formula  space group  system  theory  remark  result  expt.
RbNaMg2P2  P4mm  neutral Na vacancy, 24-atom cell  mTASK  doubtful  net magnetic moment of the simulation cell (spin only) 0.997 μB  -
Sc3PdAg2  P4/mmm  -  PET-OMat-S (machine-learned potential)  -  wavenumber of the lowest-lying optical phonon at the Brillouin zone centre (negative if imaginary) 71.07 1/cm  -
ScHfPd4Si2  Amm2  -  r²SCAN+rVV10  -  electronic density of states near the Fermi level (within about 0.4 eV) 0.442 states/eV per atom  -
monoclinic MgPb4Se5(100) slab  C2/m, monoclinic  12.2 Å thick  LDA  doubtful: it includes the strain energy of another functional's geometry  surface energy σ 0.52 J/m²  -
Co2Pd2Ni5  -  (100)-cut slab, thickness ≈ 10 Å, indices referred to the ordered cell, Fe substituted for the outermost Co  HSE06  -  calculated electronic band gap 0.00 eV  -
BaY2NiO5  Immm  (100) surface, 5.6 Å film  HISS  not the ground state  electron affinity χ 1.57 eV  -
tetragonal CaPt2GeSi(100) slab  P4/nmm, tetragonal  8.5 Å thick  rev-vdW-DF2  -  electronic density of states near the Fermi level (within about 0.2 eV) 0.563 states/eV per atom  -
trigonal PtTe2 (platinum ditelluride)  P-3m1, trigonal  -  r2SCAN  -  electronic density of states near the Fermi level (within about 0.4 eV) 0.374 states/eV per atom  -
monoclinic As2Te5  C2/m, monoclinic  neutral interstitial Te, in the tellurium-rich limit, using a cell of 35 atoms  MACE-MPA-0 (machine-learned potential)  doubtful: it includes the strain energy of another functional's geometry  ΔE_f 0.79 eV  -
monoclinic SnPtSSe3  Cm, monoclinic  atomically thin sheet, thickness 1 layer  HSE06+BSE  -  electron–hole binding energy of the lowest direct excitonic state 0.651 eV; lowest optically allowed excitonic transition energy 1.607 eV  -
B11 TiAu  P4/nmm, tetragonal  -  r²SCAN+SOC  -  cell volume per atom 16.7 Å3/atom  TiAu (Pm-3m): volume = 17.23 Å³/atom (diffraction)
tetragonal YCuBC(100) slab  P4/nmm, tetragonal  3.5 Å thick  HSE06  doubtful: it includes the strain energy of another functional's geometry  surface energy σ 1.84 J/m²  -
hexagonal Ca2Pd6As3(10-10) slab  P-62m, hexagonal  6.3 Å thick  r²SCAN+SOC  -  calculated electronic band gap 0.00 eV  -
rhombohedral FrOsF6  R-3, rhombohedral  neutral F vacancy, 24-site supercell, all Δμ = 0 relative to the elemental phases  PBEsol  -  ΔE_f 4.37 eV  -
tetragonal LiCd2AlSe4  I-4, tetragonal  substitutional Ga impurity at the Al site, 1 out of 5  r²SCAN+rVV10  -  calculated largest E_g near the Fermi energy 2.111 eV; calculated gap between the highest occupied and lowest unoccupied levels 2.111 eV  -
tetragonal LiCaAs(100) slab  P4/nmm, tetragonal  10.5 Å thick  HSE06  -  mean NN distance 2.677 Å; film thickness measured between the outermost atomic centers 10.60 Å; smallest interatomic separation 2.389 Å  -
hexagonal PdAu3  P6_3/mmc, hexagonal  -  AM05  doubtful: it includes the strain energy of another functional's geometry  ΔE_f -0.04 eV atom⁻¹  PdAu3 (alloy, Fm-3m): formation enthalpy = -32 kJ/mol (298 K, direct reaction calorimetry)
triclinic Cs2Rb2AgAu3S2Se2  P1, triclinic  -  PET-MAD-S 1.6 (machine-learned potential)  -  G_VRH 5.89 GPa; VRH Young's modulus 15.61 GPa; frequency of the highest optical mode at Γ in the computed cell 330.6 1/cm; ΔH_mix relative to CsRbAg2SSe (Amm2) and CsRbAu2SSe (Amm2) -8.273 meV atom⁻¹; isotropic Poisson ratio (VRH) 0.325; isotropic aggregate V_P 2.112 km s⁻¹  -
tetragonal LaMo2Si2C  P4/mmm, tetragonal  substitutional Sn impurity at the Si site, 1 out of 8  OFR2  -  electronic density of states near the Fermi level (within about 0.4 eV) 0.529 states/eV per atom  -
tetragonal K2SCl4Br2  I4/m, tetragonal  -  PBEsol+D3(BJ)  -  hole effective mass m_h* harmonically averaged over directions 1.299 m_e  -
orthorhombic Cu2GeS3 (copper germanium sulphide)  Imm2, orthorhombic  (100) face, 7.5 Å thick  HSE06  doubtful: it includes the strain energy of another functional's geometry  surface energy σ 0.32 J/m²  -
tetragonal TaW2Mo  P4mm, tetragonal  neutral Mo vacancy, calculated in a cell of 32 atoms  r2SCAN  -  electronic density of states near the Fermi level (within about 0.4 eV) 0.533 states/eV per atom  -
monoclinic Co7NiB8  Pm, monoclinic  neutral B vacancy (site 4 of 8), calculated in a cell of 32 atoms  PBEsol  -  electronic density of states near the Fermi level (within about 0.4 eV) 0.542 states/eV per atom  -
tetragonal HfPd5Zn  P4/mmm, tetragonal  -  r2SCAN  -  electronic density of states near the Fermi level (within about 0.4 eV) 0.480 states/eV per atom  -